PBEsol run on Ta₃Pd₂ [I4/mmm, No. 139], -2% biaxial strain in the (001) plane finished: volume = 16.1 Å³ per atom
PBEsol run on MgV2Te4 [C2/m] (remark: without LO-TO splitting) finished: highest zone-center phonon = 262 cm⁻¹
PBEsol run on Li₃SbSe₄ [P4̄3m, No. 215] finished: lowest optical phonon at the zone centre (negative if imaginary) = 58.15 cm⁻¹, mean lattice thermal conductivity at 300 K = 1.827 W/(m K), mean lattice thermal conductivity at 300 K with a single isotope of each element = 1.850 W/(m K)
r²SCAN run on gallium(III) telluride [Imm2, No. 44] finished: bulk modulus = 26 GPa
HSE06 run on Ta₂Pt₃ [I4/mmm, No. 139] finished: lowest optical phonon at the zone centre (negative if imaginary) = 37.13 cm⁻¹
HSE06 run on Li₂RaGeSe₄ [I4̄2m, No. 121], +0.8% biaxial strain in the (001) plane (remark: without LO-TO splitting) finished: highest zone-center phonon = 289 cm⁻¹
r²SCAN run on MoIr3 [P63/mmc], -1.2% biaxial strain in the (11-20) plane finished: volume = 14.2 Å³ per atom; vs experiment: unstrained MoIr3 (P63/mmc): volume 14.29 Å³/atom (diffraction)
HSE06 run on AgGeP [R3m, No. 160], on the lattice of AgSiP finished: calculated smallest direct gap = 1.771 eV